Simulation summary

At the optB88-vdW level, Sn3Pd2 [P6_3/mmc] shows a theoretical band gap of 0.00 eV. At the GLLB-SC level, Hf2TiSiO8 [Cmm2] (-3% biaxial strain in the (001) plane) shows a theoretical band gap of 4.50 eV. According to mBEEF, VP2O6F2 [P-3] has a net moment of 0.09 μB/atom. At the HSE06 hybrid DFT level, TiRu2Al5 [Pmmm] shows an elastic Debye temperature of 507.6 K. According to DD-r²SCANH, C14H24N2NiO15P4 [C2/c] has a largest spin moment on one atom of 1.808 μB. At the DFT (PBEsol) level, Ag2Co4WTi [P-4m2] shows an energy of formation of 0.19 eV/atom. At the r2SCAN meta-GGA level, MoNb2TaC4 [Cm] (+5.4% [100]/[010] shear strain) shows a density of states within about 0.2 eV of the Fermi level of 0.267 states/eV per atom, an energy relative to the unstrained cell of 24.50 meV/atom and a shear stress of 13.10 GPa. At the r2SCAN meta-GGA level, PbGa3Zn6Sr3Ge2 [Fmm2] shows a volume of 21.1 Å³/atom. At the r2SCAN meta-GGA level, ordered Cd0.25Hg0.75S [R3m] shows a bulk modulus of 59 GPa. At the PBEsol+U level, an atomically thin sheet of AmOBr shows an electron affinity of 4.61 eV. At the r2SCAN meta-GGA level, Mn8VW3 [P3m1] (+2.4% isotropic strain within the (0001) plane) shows a strain normal to the (0001) plane of -2.018 %. At the BEEF-vdW level, r-BN [R3m] (at 6 GPa) (remark: doubtful) shows a hole mass (harmonic mean over directions) of 0.939 m_e. At the MS-B86bl level, TaHf3S2Te5Se [Pm] (-1.5% isotropic strain within the (010) plane) shows a density of states within about 0.4 eV of the Fermi level of 0.380 states/eV per atom. According to HSE06 hybrid DFT, CdAgCsSe2 [I-4m2] has a density of 5.707 g/cm³, a mean distance to the nearest neighbour of 2.958 Å, a lattice constant a of 4.447 Å, a lattice constant c of 15.04 Å and a mean distance from the Se site to its 4 nearest neighbours of 2.745 Å. At the MACE-MPA-0+D3(BJ) (machine-learned potential) level, HgAg2GeS2Se2 [Fmm2] shows a volume of 24.6 Å³/atom. At the DFT (PBEsol) level, In3AuP2Te2 [P-4m2] shows a bulk modulus of 58 GPa. According to PET-OMat-S (machine-learned potential), CrTaSi3C5 [P3m1] has a shear modulus (Hill average) of 89.09 GPa, a Young's modulus (Hill average) of 230.0 GPa, an elastic constant C11 of 365.4 GPa, an elastic constant C12 of 99.32 GPa, an elastic constant C13 of 102.3 GPa and an elastic constant C33 of 313.0 GPa. At the DFT (PBEsol) level, IrCo6Pt [P-6m2] shows a volume of 11.5 Å³/atom. At the DFT (PBEsol) level, BaTeF6 [C2] shows a bulk modulus of 33 GPa. According to rSCAN, A15 Mo3Si (remark: doubtful) has a density of states within about 0.2 eV of the Fermi level of 0.475 states/eV per atom. At the r2SCAN meta-GGA level, GaCr2Ta [P4/mmm] shows a volume of 14.4 Å³/atom. According to r2SCAN meta-GGA, HgB2GeO6 [R-3] has a density of 6.429 g/cm³, a mean distance to the nearest neighbour of 1.530 Å, a lattice constant a of 4.744 Å, a lattice constant c of 15.54 Å and a mean distance from the Hg site to its 6 nearest neighbours of 2.395 Å. According to r2SCAN meta-GGA, Ga2AsPO6 [R3m] has a mean electron mass of 0.40 m_e. According to HSE06 hybrid DFT, scheelite-type VLuO4 (+1.6% isotropic strain within the (001) plane) has a theoretical smallest direct gap of 4.266 eV, a hole mass (harmonic mean over directions) of 2.394 m_e, an energy relative to the unstrained cell of 5.146 meV/atom and a mean in-plane stress, positive in tension of 4.538 GPa. Experimentally, unstrained VLuO4 (I41/amd) has a band gap of 3.79 eV (normal-incidence reflectance maximum). At the HSE06 hybrid DFT level, CuNiPdSb [Pmmm] shows an energy of formation of -0.25 eV/atom. According to SevenNet-l3i5 (machine-learned potential), In2Pd3 [Fddd] has an energy of formation of -0.36 eV/atom. At the r2SCAN meta-GGA level, an atomically thin sheet of ZrSiTe (uniaxially strained by +2% along a shortest lattice vector) shows a lowest optical phonon at the zone centre (negative if imaginary) of 63.79 cm⁻¹. According to r2SCAN meta-GGA, Sc4AsTe4 [I4/m] has a lattice constant a of 9.064 Å, a lattice constant c of 5.924 Å, a density of 5.221 g/cm³ and a mean distance to the nearest neighbour of 2.763 Å. At the DFT-LDA level, Na3SeO4F [I4/mcm] shows a volume of 12.1 Å³/atom. At the GLLB-SC level, SrO2 [C2/c] (+2.25% [010]/[001] shear strain) (remark: doubtful: the differences between the cells may be largely numerical noise or rounding) shows a hole mass (harmonic mean over directions) of 2.208 m_e. At the DFT (PBEsol) level, Ca3Se2S [Pm] shows a mean electron mass of 0.32 m_e. At the r2SCAN meta-GGA level, W2Zr3 [I4/mmm] (ε_[001] = +0.8%, uniaxial) shows a mean transverse strain of -0.274 %.